DFT results

- AuPd₂Ca₃, (110) slab, approximately 7 Å thick, with Hg on the outermost Au sites: HSE06 (remark: doubtful) near-Fermi-level density of states (DOS, window half-width ≈ 0.2 eV) 0.325 states/eV per atom
- Rh6SnPb (Cmmm): LDA near-Fermi-level density of states (DOS, window half-width ≈ 0.4 eV) 1.130 states/eV per atom
- trigonal Ni₂RhTe₆ (P3̄1m), (112̄0) surface, film 6.7 angstroms in thickness: r²SCAN ⟨d_NN⟩ 2.519 Å, slab thickness between the outermost nuclei 5.667 Å, minimum interatomic distance 2.503 Å
- AlCu₂Mn Heusler alloy: r²SCAN near-Fermi-level density of states (DOS, window half-width ≈ 0.2 eV) 0.305 states/eV per atom, average Fermi velocity 8.466 10⁵ m/s, spin polarization ratio near the Fermi energy -9.19 %, highest spin moment of any atom 3.830 Bohr magnetons; vs measured: ordered moment = 3.7 μB (for Mn, 77 K, neutron diffraction)
- TiSn3S4Te4 (C2), Bi substituting for Sn (next to 2 S and 4 Te), 1 in 6: r²SCAN near-Fermi-level density of states (DOS, window half-width ≈ 0.4 eV) 0.322 states/eV per atom
- Hf5TaFe4 (P4/mmm), (110) surface, 8.8 Å film: MACE-MPA-0 (machine-learned potential) surface energy per unit area 1.88 J m-2
- Hf3Zr3CN3 (P1), Sn substituting for Zr (next to 2 C and 4 N), 1 in 9: BEEF-vdW near-Fermi-level density of states (DOS, window half-width ≈ 0.4 eV) 0.497 states/eV per atom
- Pt2CuGa (I4/mmm): PET-MAD-S 1.6 (machine-learned potential) bulk modulus 188 GPa
- CrSi2-type tantalum digermanide: LDA near-Fermi-level density of states (DOS, window half-width ≈ 0.4 eV) 0.323 states/eV per atom
- PbRu2O6 (P-31m), (11-20) surface, 10.5 Å film: MACE-MPA-0 (machine-learned potential) surface energy per unit area 0.52 J m-2
- tetragonal NiEuGe₃ (I4mm): PBEsol lattice constant a 4.286 Å, cell length c 9.723 Å; vs measured: a = 4.337, c = 9.88 Å (BaNiSn3-type tetragonal, 300 K, powder XRD)
- tetragonal In₉Y₂Ca (P4/mmm), silver-on-indium substitution (site 1 of 4), substituted fraction x = 1/18: PBEsol near-Fermi-level density of states (DOS, window half-width ≈ 0.4 eV) 0.415 states/eV per atom
- monoclinic Sn₄TiSe₁₀ (C2/m), free-standing 2D crystal, N = 2 layers: LDA electron affinity 5.80 eV
- monoclinic Pt₃BaAs (C2/c): HSE06 near-Fermi-level density of states (DOS, window half-width ≈ 0.4 eV) 0.320 states/eV per atom
- monoclinic GaIn₅Se₃S₃ (Cm), free-standing 2D crystal, 1 layer thick: r2SCAN+D3(BJ)-ATM hole effective mass (harmonic mean over directions) 3.073 m_e
- trigonal Cr₂Ta₄C₃ (P3m1), neutral chromium self-interstitial, supercell size: 36 atoms: r²SCAN (remark: doubtful: the result may have an error that comes from the set-up or the analysis) largest displacement of a host atom 1.872 Å
- monoclinic Y₄P₄Te₃Se (Cm): PBEsol V/N 22.5 Å3/atom
- tetragonal Cu₂LaSb₂Se₂O₄ (I4/mmm), gold-on-copper substitution, substituted fraction x = 1/8: r²SCAN (remark: doubtful: it includes the strain energy of another functional's geometry) substitution energy 0.92 eV
- tetragonal Ga₄InP₅ (I4̄m2): PET-OMat-S (machine-learned potential) V/N 21.9 Å3/atom
- orthorhombic indium sulfide (Pbam): evGW0@r2SCAN computed largest gap near E_F 2.161 eV, computed occupied-unoccupied gap 2.161 eV; vs measured: In2S3 (β, I41/amd): band gap = 2.0 eV
- HfZrCTe (P-3m1), (11-20) surface, 5.2 Å film: HSE06 near-Fermi-level density of states (DOS, window half-width ≈ 0.2 eV) 0.417 states/eV per atom
- pyrite-type GeN2 (Pa-3), (001) surface, 7.0 Å film: PBEsol computed E_gap 0.89 eV
- Ca2HfO4 (Pbam), (100) surface, 11.4 Å film: HISS computed E_g^dir 4.382 eV
- Pd2AgGa (P4/mmm), (110) surface, 8.2 Å film: HSE06 (remark: doubtful) WF 4.56 eV